First-principles data

As measured, GeO2 (rutile, P42/mnm) has a band gap of 4.68 eV. PBEsol gives GeO2 (I4/mmm) a calculated smallest direct gap of 2.915 eV.

SevenNet-l3i5 (machine-learned potential) gives ZrWN2 (P-3m1) a lowest optical phonon at the zone centre (negative if imaginary) of 76.35 cm⁻¹.

PBEsol predicts that a nanosheet of SnHfS4 (in the SnPtS4 lattice) (remark: doubtful: the gap is so narrow that the bands may be inverted) has a hole mass (harmonic mean over directions) of 0.324 m_e.

In experiments on AlH3 (R-3c), the optical gap is 3.72 eV (powder, UV-vis diffuse reflectance absorption edge). GW (G₀W₀@PBE) gives AlH3 (R-3c) a calculated band gap of 4.20 eV.

HSE06 gives Th2FeS5 (C2/c) (AFM, alternating (001) planes) a calculated smallest direct gap of 2.484 eV and a largest spin moment on one atom of 3.482 μB.

TPSS predicts that ordered Ta0.5Nb0.5C (Cm) (remark: doubtful: it includes the strain energy of another functional's geometry) has a formation energy of -0.71 eV per atom.

Measurements on unstrained CuAl0.5Ga0.5O2 (alloy, R-3m) find a band gap of 2.84 eV (optical absorption). PBEsol predicts that Cu2GaAlO4 (P-3m1) (-2% biaxial strain in the (0001) plane) has a calculated band gap of 1.41 eV.

PBE predicts that ScPb2NbO6 (Amm2) (biaxially strained by +1% in the (100) plane) has a volume of 14.6 Å³ per atom.

When InGaO3 (β-Ga2O3 type, C2/m) is measured, the band gap is 3.3 eV (approximate). PBEsol gives InGaO3 (R-3) a calculated band gap of 1.66 eV.

PBE gives ordered Hf0.5Ti0.5N (P4/mmm) (strained +1.2% in shear between [100] and [001]) a density of states within about 0.2 eV of the Fermi level of 0.418 states/eV per atom, a mean Fermi velocity of 7.247 10⁵ m/s, an energy relative to the unstrained cell of 0.654 meV/atom and a shear stress of 1.621 GPa.

PBE gives MnCdTe2 (R3m) (no spin) a volume of 28.9 Å³ per atom.

PBE gives nickel monoaluminide (NiAl) (P2_13) (in the PtAl lattice) (remark: without LO-TO splitting) a highest zone-center phonon of 275 cm⁻¹.

r2SCAN predicts that B2 ruthenium aluminide (Pm-3m) has a density of states within about 0.2 eV of the Fermi level of 0.758 states/eV per atom and a mean Fermi velocity of 5.804 10⁵ m/s.

BLYP gives ordered Zr0.5Ti0.5O2 (P2/c) an electron effective mass of 0.69 electron masses.

PW91 predicts that a sheet of WMoS4 has a calculated band gap of 1.81 eV.

r²SCAN+rVV10 gives W2MoS6 (P3m1) a lattice constant a of 3.173 Å, a lattice constant c of 18.68 Å, a density of 6.688 g/cm³ and a mean distance to the nearest neighbour of 2.406 Å.

LDA (VWN) gives La2MnCoPb2 (P-4m2) a density of states at the Fermi level of 1.143 states/eV per atom, a spin polarisation near the Fermi level of -7.31 % and a largest spin moment on one atom of 3.303 μB.

PET-MAD-S 1.6+D3(BJ) (machine-learned potential) gives In6Ga6TeS2Se9 (P31m) a volume of 27.0 Å³ per atom.

PET-OMat-S (machine-learned potential) predicts that ordered Ga0.8Al0.2P (R3m) has a volume of 20.9 Å³ per atom.

PBEsol gives InB4Sb5 (R3m) a density of states within about 0.2 eV of the Fermi level of 0.250 states/eV per atom.

RPBE gives SnGe11 (P3m1) a calculated band gap of 0.00 eV.

Experimentally, HfGeO4 (I41/a) has a bulk modulus of 242 GPa (high-pressure angle-dispersive powder X-ray diffraction). LDA predicts that hafnium germanate (HfGeO4) (Cmmm) has a bulk modulus of 238 GPa.

TPSS gives PbSnSeTe (R3m) (-2.4% biaxial strain in the (0001) plane) a volume of 30.4 Å³ per atom.

PBE predicts that Al4GeSiS10 (Pmn21) has a volume of 21.9 Å³ per atom.

When unstrained ZnS (4H, P63mc) is measured, a = 3.82, c = 12.48 Å. When unstrained ZnS (phase not stated) is measured, the density is 4.1 g/cm³. LDA predicts that 4H-ZnS (P63mc) (+1% biaxial strain in the (0001) plane) has a lattice constant a of 3.785 Å, a lattice constant c of 12.20 Å, a density of 4.277 g/cm³, a mean distance to the nearest neighbour of 2.302 Å, a shortest distance from Zn to its first shell of neighbours of 2.299 Å and a longest distance from Zn to its first shell of neighbours of 2.310 Å.

PBE+D3(BJ) gives copper gallium diselenide (CuGaSe2) (P4/mmm) a density of states within about 0.2 eV of the Fermi level of 0.403 states/eV per atom and a mean Fermi velocity of 7.571 10⁵ m/s.

PBE predicts that MgCuO2 (P-6m2) has a density of states within about 0.2 eV of the Fermi level of 0.468 states/eV per atom and a mean Fermi velocity of 2.853 10⁵ m/s.

r²SCAN+rVV10 gives ordered MoSe0.5Te1.5 (P3m1) a volume of 24.3 Å³ per atom.

SevenNet-l3i5 (machine-learned potential) predicts that Pr3ZnC (Pm-3m) has a volume of 27.0 Å³ per atom.

r²SCAN+rVV10 predicts that ordered Sr0.5Ba0.5ZrO3 (P4/mmm) has a formation energy of -3.69 eV per atom.

SCAN predicts that CsRbMnH6 (F-43m) (in the CsKMnH6 lattice) has a largest spin moment on one atom of 3.041 μB.

PBE+U gives BaFeCrF7 (C2/c) a largest spin moment on one atom of 3.770 μB.